[DD-RSH-CAM with spin-orbit coupling] monoclinic Rb₃Ca₂VMo₂O₁₂ (#15): calculated electronic band gap = 7.30 eV
[r²SCAN0] monoclinic K₂Ba₂TeO₆ (#15): calculated electronic band gap = 5.46 eV
[r2SCAN] monoclinic InGaTe₃Se₂ (#8): calculated electronic band gap = 0.81 eV
[HSE06] triclinic Pb₇Mn₂Si₆O₂₁ (#2): calculated electronic band gap = 3.75 eV
[r2SCAN] cubic ordered W₀.₅Mo₀.₅ (#227): calculated electronic band gap = 0.00 eV
[HSE06] YSc2N3 (P-3m1): calculated electronic band gap = 0.90 eV
[G0W0 with spin-orbit coupling] TlTaO3 (Fd-3m): calculated electronic band gap = 1.39 eV
[HSE06] trigonal Hf₃Te₂Se₄ (#157): calculated electronic band gap = 0.65 eV
[G0W0 with spin-orbit coupling] tetragonal MgAl₂SiAs₄ (#121): calculated electronic band gap = 2.27 eV
[HSE06] alpha-NF₃: calculated electronic band gap = 8.90 eV
[HSE06] monoclinic BeP₂N₄ (#11): calculated electronic band gap = 3.99 eV
[HSE06] tetragonal La₂Bi₂Ti₃O₁₂ (#139): calculated electronic band gap = 3.71 eV
[HSE06] Pb2BiIn3S8 (C2/m): calculated electronic band gap = 0.73 eV
[HSE06] Mg3As2Te2Se4 (R-3m): calculated electronic band gap = 1.41 eV
[r²SCAN+rVV10] AlHf4S8 (F-43m): calculated electronic band gap = 0.00 eV
[DD-r²SCANH with spin-orbit coupling] InMo3Tc3Se8 (R3): calculated electronic band gap = 1.08 eV
[HSE06] orthorhombic BaZn₂Se₃ (#31): calculated electronic band gap = 2.43 eV
[G0W0 with spin-orbit coupling] tetragonal ordered Cs₀.₅K₀.₅I (#129): calculated electronic band gap = 6.12 eV
[PBEsol] trigonal LaPr₄GaH₄ (#164) (remark: 4f levels left out): calculated electronic band gap = 0.00 eV
[r2SCAN] hexagonal WB (#194): calculated electronic band gap = 0.00 eV; vs observed: WB (Cmcm): band gap = 0 eV (a metal, no gap)
[HSE06] triclinic ordered Na₀.₅Li₀.₅VMoO₆ (#1): calculated electronic band gap = 3.44 eV
[G0W0 with spin-orbit coupling] monoclinic Cs₃AlBi₂ (#12): calculated electronic band gap = 1.15 eV
[HSEsol] monoclinic Tl₄SiS₄ (#9): calculated electronic band gap = 2.42 eV; vs observed: Tl4SiS4 (phase not stated): band gap = 2.2 eV
[DD-r²SCANH with spin-orbit coupling] monoclinic Y₈Pt₈O₂₇ (#8): calculated electronic band gap = 2.25 eV
[HSE06] tetragonal RbCu₂SiS₂F₃ (#81): calculated electronic band gap = 2.03 eV
[r2SCAN] tetragonal Li₅Mg₂AlP₄ (#121): calculated electronic band gap = 1.89 eV
[HSE06] rhombohedral KAsS₂ (#148): calculated electronic band gap = 2.61 eV
[HSE06] orthorhombic InSbTe (#62): calculated electronic band gap = 1.06 eV
[HSE06] BeGeAs2 (Pmc21): calculated electronic band gap = 0.65 eV
[HSE06] tetragonal K₂MnV₂O₇ (#113): calculated electronic band gap = 3.29 eV
[HSE06+D3] YInTeSe (R3m): calculated electronic band gap = 0.49 eV
[DD-r²SCANH with spin-orbit coupling] GaHf2TaO8 (I-42m): calculated electronic band gap = 5.89 eV